crystal; space group; case; measured; functional; result
Ni₈SnGeSi₆; Amm2, No. 38; -; -; DFT (r2SCAN); "crystallographic density Dx 7.035 g/cm³; average nearest-neighbor distance 2.326 Å; lattice constant c 9.536 Å; average distance from Ge to its 10 nearest neighbors 2.582 Å; average distance from Sn to its 10 nearest neighbors 2.649 Å"
NbCoSn; F-43m; -; volume 17.57 Å³/atom (diffraction); DFT (PBEsol); volume 17.0 Å³ per atom
Au; Im-3m; neutral Au vacancy, 32-atom cell, from the pure elements; Au (Fm-3m): vacancy formation energy 0.97 eV; DFT (PBE); E_form 0.46 eV
In2AlAsSb2; Imm2; -; -; DFT (r2SCAN); "unit-cell edge length a 4.415 Å; length of lattice vector b 13.34 Å; lattice constant c 6.255 Å; crystallographic density Dx 5.184 g/cm³; average nearest-neighbor distance 2.623 Å; shortest interatomic distance 2.547 Å"